At the PBEsol level, YAlO₃ (space group P3m1) shows a softest optical mode frequency at q = 0 (negative if unstable) of 140.1 cm^-1, an average high-frequency dielectric constant of 4.090, a direction-averaged n(0) of 2.022 and a signed birefringence (n_ε − n_ω) of -0.081. In the lab, YAlO3 (Pnma) shows a size of the birefringence of 0.017 (single crystal, at 589 nm). In the lab, YAlO3 (orthorhombic distorted perovskite (Pbnm), Pnma) shows an electronic permittivity of 3.7 (single crystal, along c, 300 K, spectroscopic ellipsometry). In the lab, YAlO3 (perovskite) shows a refractive index of 1.94 (emission peak 347 nm).
According to PBEsol, GaAl2As3 (space group P3m1) has a length of lattice vector a of 4.015 Å, a lattice constant c of 9.827 Å, a crystal density of 4.218 g/cm^3 and an avg. NN distance r_NN of 2.457 Å.
At the PET-MAD-S 1.6 (machine-learned potential) level, zinc-blende InP (space group F-43m) (+1.5% biaxial strain in the (001) plane, other dimensions held) shows an E_strained − E_unstrained of 4.913 meV per atom and an average in-plane normal stress (+ tensile, − compressive) of 1.990 GPa.
At the AM05 level, B₃N₂P (space group I4̄m2) ((100) biaxial strain, ε = +2%) shows a calculated band gap of 0.79 eV.
According to PBEsol, zinc-blende HgSe has a length of lattice vector a of 6.146 Å, a crystal density of 7.999 g/cm^3, an avg. NN distance r_NN of 2.661 Å and an average distance between Se and its 4 nearest neighbours of 2.661 Å. In the lab, it shows a = 6.07 Å (zinc blende, 300 K) and a density of 8.3 g/cm³ (tiemannite).
At the BLYP level, Ti3Al (space group P63/mmc) (remark: doubtful: it includes the strain energy of another functional's geometry) shows a formation energy of -0.27 eV/atom. Measurements on it find a formation enthalpy of -100 kJ/mol.
According to HSE06@PBE, beta-Li3N (space group P63/mmc) (-3% uniaxial strain along [1-100]) has a calculated band gap of 2.25 eV. Experimentally, unstrained Li3N (P6/mmm) has a band gap of 2.2 eV (300 K).
According to PET-OMAD-S (machine-learned potential), fluorite CaF₂ (pressure: 8 GPa) has a volume of 12.3 Å³/atom. Experiment gives CaF2 (Fm-3m) at ambient pressure a volume of 13.50 Å³/atom (100 K, diffraction).
According to PBEsol, Hf₂TaC₃ (space group P3̄m1) (constrained to the TaNb₂C₃ lattice) has an electronic density of states near the Fermi level (within about 0.2 eV) of 0.226 states/eV per atom, a Drude plasma energy ħω_p averaged over directions of 5.425 eV, an ω_p (basal plane) of 5.343 eV, a Drude plasma energy ħω_p along the c axis of 5.587 eV, a product of resistivity and electron mean free path, averaged over directions of 12.36 10⁻¹⁶ Ω m² and a ρλ perpendicular to the c-axis of 12.78 10⁻¹⁶ Ω m².
At the PBEsol level, Hg₃ZnTe₄ (space group P4̄3m) shows a VRH shear modulus G of 15.75 GPa, an aggregate Young's modulus Y (VRH) of 42.19 GPa, a max. Γ phonon freq. (computed cell) of 165.5 cm^-1, a ΔE_mix vs. F4̄3m ZnTe and F4̄3m HgTe of 8.109 meV per atom, a ν (Hill average) of 0.340 and a longitudinal wave speed c_L in a polycrystal of 2.950 km/s.
According to PW91, ZnCdTe₂ (space group R3m) has a calculated band gap of 0.76 eV.
According to r2SCAN, Pt (space group Fm-3m) (-1.6% uniaxial strain along [110]) has a volume of 15.3 Å³/atom. In experiments on unstrained Pt (Fm-3m), the volume is 15.08 Å³/atom (diffraction).
According to PET-OMAD-S (machine-learned potential), Ti₄CN₃ (space group Pm3̄m) has a formation energy of -1.74 eV/atom.
At the r2SCAN level, Ge₂Sn (space group I4₁/amd) shows an electronic density of states near the Fermi level (within about 0.2 eV) of 0.042 states/eV per atom.
At the HSE06 level, AlBN₂ (space group P4̄m2) shows a calculated smallest direct gap of 4.400 eV.
At the r2SCAN level, Hf2TaC2N (space group P3m1) shows a K_0 of 277 GPa.
According to LDA, Au (space group Fm-3m) has a volume of 16.9 Å³/atom. In the lab, it shows a volume of 16.88 Å³/atom (293 K, diffraction).
At the LDA level, cubic BaF2 (space group Fm-3m) (+1.5% uniaxial strain along [110]) shows an average electron effective mass of 0.48 m_e.
According to PET-OMAD-S (machine-learned potential), InBNAs (space group R3m) has a VRH shear modulus G of 61.11 GPa, an aggregate Young's modulus Y (VRH) of 156.0 GPa, a stiffness matrix element C11 of 211.0 GPa, a stiffness matrix element C12 of 66.73 GPa, a stiffness matrix element C13 of 55.38 GPa and a stiffness matrix element C33 of 273.8 GPa.
At the PBEsol level, D022 Al₃Ti (space group I4/mmm) (under uniaxial strain of +1% in the [110] direction) shows an electronic density of states near the Fermi level (within about 0.2 eV) of 0.450 states/eV per atom, a mean Fermi velocity ⟨v_F⟩ of 4.492 10⁵ m/s, a Drude plasma energy ħω_p averaged over directions of 4.208 eV, a product of resistivity and electron mean free path, averaged over directions of 14.33 10⁻¹⁶ Ω m², an E_strained − E_unstrained of 1.243 meV per atom and an applied uniaxial stress (σ > 0 for tension) of 2.594 GPa.
At the PBEsol level, CaCu5-type LaCu5 (space group P6/mmm) shows an electronic density of states near the Fermi level (within about 0.2 eV) of 0.661 states/eV per atom, a Drude plasma energy ħω_p averaged over directions of 4.950 eV, an ω_p (basal plane) of 3.976 eV, a Drude plasma energy ħω_p along the c axis of 6.472 eV, a product of resistivity and electron mean free path, averaged over directions of 10.28 10⁻¹⁶ Ω m² and a ρλ perpendicular to the c-axis of 14.09 10⁻¹⁶ Ω m².
According to PBEsol, Mg3ZnO4 (space group P4/mmm) (-2.4% biaxial strain in the (001) plane, other dimensions held) has an E_strained − E_unstrained of 15.28 meV per atom and an average in-plane normal stress (+ tensile, − compressive) of -10.82 GPa.
According to PBEsol, K2NiF4-type MgK₂F₄ has a calculated smallest direct gap of 6.741 eV.
At the PBEsol level, TiMoN (space group R3m) shows a product of resistivity and electron mean free path, averaged over directions of 11.31 10⁻¹⁶ Ω m², a ρλ perpendicular to the c-axis of 11.37 10⁻¹⁶ Ω m², a c-axis resistivity scaling figure of merit (ρ_0λ) of 11.20 10⁻¹⁶ Ω m² and a ν (Hill average) of 0.384.
According to SCAN, wurtzite ZnO (space group P63mc) has a calculated band gap of 1.17 eV. As measured, ZnO (P63mc) has a band gap of 3.2 eV (wurtzite).
At the TASK level, AgNCO (space group R3m) (on the lattice of NaNCO) shows an average electron effective mass of 0.64 m_e.
At the PET-OMat-S (machine-learned potential) level, TiMoN2 (space group P63/mmc) shows a softest optical mode frequency at q = 0 (negative if unstable) of 121.1 cm^-1.
At the r2SCAN level, wurtzite ZnS (space group P6₃mc) ((0001) biaxial strain, ε = -1%) shows an average electron effective mass of 0.20 m_e. Measurements on unstrained ZnS (P63mc) find an electron mass of 0.28 m_e (experimental value quoted from Madelung's 1992 compilation).
According to PBE, cubic Laves phase Zn₂Zr (under uniaxial strain of -2% in the [001] direction) has an electronic density of states near the Fermi level (within about 0.2 eV) of 1.219 states/eV per atom.
At the EDIP (force field) level, 2H-SiC (space group P63mc) (+3% biaxial strain in the (0001) plane) shows an E_strained − E_unstrained of 28.24 meV per atom and an average in-plane normal stress (+ tensile, − compressive) of 14.04 GPa.
According to PBE, AlB2-type ZrB₂ ((112̄0) biaxial strain, ε = -0.8%) (remark: without LO-TO splitting) has an ω_max(Γ) of 783 cm^-1.
According to PBEsol, W₂GeSi (space group P6̄m2) has a crystal density of 12.85 g/cm^3, an avg. NN distance r_NN of 2.515 Å, a length of lattice vector a of 3.139 Å, a lattice constant c of 7.093 Å and a ⟨d⟩ from the Ge site to its 6 NNs of 2.576 Å.